First-principles data

Calculations on zinc germanium dinitride (R3̄m) with GGA-PBE yield a hole effective mass (harmonic mean over directions) of 0.633 m0.

With GGA-PBEsol, we obtain for Co1 Ni1 Si6 Ti1 (P3m1) (+4.5% shear strain between [0001] and [11-20]) a theoretical VBM–CBM gap of 0.00 eV.

With GGA-PBEsol, we obtain for Ba2HfZrO6 (Fm-3m) (-3% biaxial strain in the (001) plane, other dimensions held) an E_strain of 38.85 meV atom⁻¹ and a ⟨σ∥⟩ (tension positive) of -15.21 GPa.

As measured, unstrained Fe3O4 (Fd-3m) has an ordered moment of 3.6 μB (single crystal, for Fe, 298 K, B (octahedral) site, possibly 1.2% Ti, room temperature uncertain). Calculations on Fe3O4 (Fd-3m) (-0.8% biaxial strain in the (110) plane) with GGA-PBEsol (remark: not the ground state) yield an average DOS within approximately ±0.4 eV of the Fermi level of 0.867 states/eV per atom, a spin polarisation of the electronic states near the Fermi level of -92.11 %, a maximum local spin moment of 3.355 Bohr magnetons, an E_strain of 0.575 meV atom⁻¹ and a ⟨σ∥⟩ (tension positive) of -1.268 GPa.

Calculations on Ba4 O15 Sn1 Zr5 (Cmmm) with r2SCAN+rVV10 yield an E_form of -3.44 eV atom⁻¹.

With GGA-PBE, we obtain for ordered TiNb₀.₅Ta₀.₅Si₂ (Pmmm) (+1.6% biaxial strain in the (010) plane) a theoretical VBM–CBM gap of 0.00 eV.

Calculations on Hf1 N6 Zr5 (P6̄m2) (-2.4% biaxial strain in the (11-20) plane) with GGA-PBE yield a theoretical VBM–CBM gap of 0.00 eV.

Calculations on ferroelectric lithium metaniobate (+3% biaxial strain in the (11-20) plane, other dimensions held) with PET-OMat-S (machine-learned potential) yield an E_strain of 13.89 meV atom⁻¹ and a ⟨σ∥⟩ (tension positive) of 6.159 GPa.

Calculations on cadmium monosulfide (R3m) with revPBE+D3(BJ) (remark: doubtful: it includes the strain energy of another functional's geometry) yield a total-energy difference E − E_P63mc of 0.14 meV atom⁻¹.

As measured, S1 Se1 W1 (alloy, P63/mmc) has an optical gap of 1.77 eV (1 layer, micro-photoluminescence peak). With PBE0@PBE, we obtain for S1 Se1 W1 (R3m) a theoretical smallest valence-to-conduction band gap at the same k-point of 3.023 eV.

With RPBE, we obtain for SnCdTe2 (R-3m) an average DOS within approximately ±0.2 eV of the Fermi level of 0.240 states/eV per atom and a Fermi velocity averaged over the Fermi surface of 6.104 10⁵ m/s.

With GGA-PBEsol, we obtain for S2 Se3 Te1 Zn6 (C2) a mean atomic volume of 22.1 Å^3/atom.

With WC, we obtain for InBSb2 (P3m1) an average DOS within approximately ±0.2 eV of the Fermi level of 0.260 states/eV per atom and a Fermi velocity averaged over the Fermi surface of 4.899 10⁵ m/s.

Calculations on CuAu-ordered Ga₀.₅Al₀.₅As with GGA-PBEsol yield an E_form of -0.37 eV atom⁻¹.

Calculations on ordered Ga₀.₅Al₁.₅BAs₃ (Cm) (-1.5% biaxial strain in the (001) plane, other dimensions held) with revPBE yield a theoretical smallest valence-to-conduction band gap at the same k-point of 0.453 eV.

Calculations on Ag1 Cl3 Li2 (Immm) with MACE-MPA-0+D3(BJ) (machine-learned potential) yield a bulk modulus B of 42 GPa.

With GGA-PBEsol, we obtain for N8 Si3 Zr3 (C2) an average Zr-site bond length (4 nearest neighbors) of 2.092 Å.

Calculations on K1 Lu1 O6 Sn2 (Amm2) with GGA-PBE yield a hole effective mass (harmonic mean over directions) of 1.642 m0.

With LDA, we obtain for Mo5 Ta1 (P2/m) an average Mo-site bond length (8 nearest neighbors) of 2.714 Å.

Calculations on Al2 C4 Mo3 Ti3 (P3̄m1) with r²SCAN (remark: doubtful: the average over energy may be far from the value at the Fermi level itself, and can even change the other way) yield an average DOS within approximately ±0.4 eV of the Fermi level of 0.427 states/eV per atom.

In experiments on unstrained RbBr (Fm-3m), the band gap is 7.2 eV. With GGA-PBEsol, we obtain for rock-salt rubidium bromide (+2% biaxial strain in the (001) plane) a theoretical VBM–CBM gap of 4.12 eV.

In experiments on unstrained BaZrO3 (cubic perovskite, Pm-3m), the smallest direct gap is 4.86 eV (UV-visible transmittance). With GW (G0W0@LDA), we obtain for cubic BaZrO3 (Pm-3m) (+0.8% biaxial strain in the (110) plane) a theoretical smallest valence-to-conduction band gap at the same k-point of 4.926 eV.

Calculations on ordered Hg₀.₅Cd₀.₅S (P3m1) with HSE yield a theoretical VBM–CBM gap of 1.11 eV.

Calculations on Re1 S2 Te2 Zr1 (P6̄m2) (on the lattice of MoReS2Te2) with PBE+D3(BJ) yield an average DOS within approximately ±0.2 eV of the Fermi level of 0.940 states/eV per atom.